Calculated properties

Within r²SCAN, TiRh4In3 (Im-3m) is found to have a formation energy of -0.60 eV per atom.

Within r²SCAN, TaVN (P4/nmm) is found to have a formation energy of -1.00 eV per atom.

Ca2ZnS3 (Cc) was studied in r2SCAN+rVV10, where its formation energy equals -1.86 eV per atom.

BaSrZr2O6 (Imm2) was studied in r²SCAN, where its formation energy equals -3.58 eV per atom.

Sc23ReSe24S24 (P1) was studied in r²SCAN, where its formation energy equals -1.62 eV per atom.

Within r2SCAN+rVV10, BaAlGe (P-6m2) is found to have a formation energy of -0.59 eV per atom.

Zr2CoSi2 (C2/m) was studied in r²SCAN, where its formation energy equals -0.90 eV per atom.

MnCo5Ge2 (I4/mmm) was studied in r²SCAN, where its formation energy equals -0.03 eV per atom.

Within r²SCAN, RbPtSi (Pnma) is found to have a formation energy of -0.43 eV per atom.

orthorhombic caesium molybdate was studied in HSE, where its formation energy equals -2.12 eV per atom. In the lab, it shows a formation enthalpy of -1515 kJ/mol (powder, 298.15 K, solution calorimetry in CsOH solution).

PdGa26As27 (F-43m) was studied in r²SCAN, where its formation energy equals -0.42 eV per atom.

V (Im-3m) was studied in GGA-PBEsol, where its formation energy equals 0.00 eV per atom.

GdAlF6 (Fm-3m) was studied in r²SCAN, where its formation energy equals -4.09 eV per atom.

Ru3Sn (P4/mmm) was studied in r²SCAN, where its formation energy equals 0.23 eV per atom.

Within r²SCAN, Li5GaGe2O8 (P2_1) is found to have a formation energy of -2.13 eV per atom.

Sn2Te2Se (R-3m) was studied in optB86b-vdW, where its formation energy equals -0.27 eV per atom.

Within r²SCAN, V3C2 (Cmcm) is found to have a formation energy of -0.59 eV per atom.

Zr3Ta2C5 (R-3m) was studied in GGA-PBEsol, where its formation energy equals -0.86 eV per atom.

Within r2SCANh, BaAu2SiSe4 (I222) is found to have a formation energy of -0.91 eV per atom.

Within r²SCAN, HoCuAl (P-62m) is found to have a formation energy of -0.50 eV per atom.

zinc gallium telluride (ZnGa2Te4) (I-42m) was studied in r2SCAN+rVV10, where its formation energy equals -0.44 eV per atom.

Within r2SCAN+rVV10, thorium nitride fluoride (ThNF) (R-3m) is found to have a formation energy of -3.18 eV per atom.

MgMnGe (P4/nmm) was studied in r²SCAN, where its formation energy equals -0.31 eV per atom.

Sr3Ga2O6 (P1) was studied in r2SCAN+rVV10, where its formation energy equals -2.68 eV per atom.

K2SiP2 (Ibam) was studied in r2SCAN+rVV10, where its formation energy equals -0.61 eV per atom.

Pb2CdTeO6 (C2/c) was studied in HSE, where its formation energy equals -1.08 eV per atom.

Within r²SCAN, PdCu5Ga2 (P-4m2) is found to have a formation energy of -0.18 eV per atom.

Within HSE06+D3, KAg2SbS4 (I-42m) is found to have a formation energy of -0.47 eV per atom.

Within r²SCAN, WZn3 (Pm-3m) is found to have a formation energy of 0.11 eV per atom.

Within r2SCAN+rVV10, NaInSe2 (R-3m) is found to have a formation energy of -1.02 eV per atom.

Hg2Cd2ZnTe5 (I-4m2) was studied in r2SCANh, where its formation energy equals -0.46 eV per atom.

Within r²SCAN, Y6BiO12 (R-3) is found to have a formation energy of -3.25 eV per atom.